DFT results

| crystal | symmetry | functional | average volume per atom [Å³/atom] | lab value |
|---|---|---|---|---|
| YAlF6 (yttrium aluminum fluoride) | Fm-3m | GGA-PBE | 16.1 | - |
| inverse spinel iron orthotitanate | Imma | r²SCAN | 10.9 | Fe2TiO4 (Fd-3m): volume 11.14 Å³/atom (diffraction) |
| CsRbZrF6 (cesium rubidium zirconium fluoride) | R3 | r²SCAN | 23.7 | - |
| K2NaBiO4 (potassium sodium bismuth oxide) | P2/c | r²SCAN | 15.5 | - |
| Tc3O8 (technetium oxide) | Cmmm | r²SCAN | 12.8 | - |
| Li5Cu3S4 (lithium copper sulfide) | P-43m | r2SCANh | 14.4 | - |
| KNaPtS2 (potassium sodium platinum sulfide) | Cmc21 | r2SCAN+rVV10 | 21.9 | - |
| cesium hexafluorotantalate (CsTaF6) | P42/mcm | r²SCAN | 20.9 | - |
| Li3NdSb2 | P-3m1 | GGA-PBE | 22.3 | - |
| rock-salt silver bromide | Fm-3m | r²SCAN | 24.2 | volume 24.07 Å³/atom (diffraction) |
| C10H10O4S2 | P-1 | r2SCAN+D4 | 10.6 | volume 10.29 Å³/atom (296 K, diffraction) |
| HfSe5 (hafnium selenide) | Cmcm | r2SCAN+rVV10 | 26.0 | - |
| Li3Cr2O5 (lithium chromium oxide) | P1 | r2SCAN+U | 8.4 | - |
| germanium tetrafluoride (GeF4) | I-43m | r2SCAN+D4 | 15.1 | volume 16.50 Å³/atom (diffraction) |
| CsTi2As2 (cesium titanium arsenide) | I4/mmm | r²SCAN | 28.1 | - |
| RuTiSrKO6 | F-43m | r²SCAN | 11.9 | - |
| antimony trifluoride (SbF3) | P213 | r2SCAN+D4 | 17.9 | SbF3 (Ama2): volume 16.76 Å³/atom (diffraction) |
| BaSmMn2O5 (barium samarium manganese oxide) | P4/nmm | HSE | 13.3 | - |
| Mn2Co5Sb (manganese cobalt antimonide) | P4/mmm | r²SCAN | 12.6 | - |
| Ta2WReS2 (tantalum tungsten rhenium sulfide) | P4mm | r2SCAN+rVV10 | 16.3 | - |
| Mn3Ge | P63/mmc | GGA-PBE | 12.1 | - |
| Ba3BiCrO3 | P63/m | r²SCAN | 24.8 | - |
| cesium hexachlorotantalate (CsTaCl6) | R-3 | rev-vdW-DF2 | 28.6 | - |
| cubic lithium bismuthide | - | HSE | 18.5 | - |
| thallium hexachlorostannate (Tl2SnCl6) | Fm-3m | HSEsol | 27.0 | volume 27.53 Å³/atom (diffraction) |
| Y4NiGa12 | Im-3m | r²SCAN | 18.2 | - |
| Rb2MgHfS4 (rubidium magnesium hafnium sulfide) | C2 | HSEsol | 31.2 | - |
| thallium nitrite (TlNO2) | Amm2 | r²SCAN | 16.9 | - |
| lanthanum cobaltite (LaCoO3) | P-1 | HSE | 11.3 | LaCoO3 (Pm-3m): volume 11.15 Å³/atom (diffraction) |
| Ni2Ag5Sb2O10 | C2/m | r2SCAN+U | 13.9 | - |
| LiMn15O32 (lithium manganese oxide) | Fmmm | r2SCAN+U | 9.3 | - |
| K2Pt | P63/mmc | r2SCAN+rVV10 | 28.7 | - |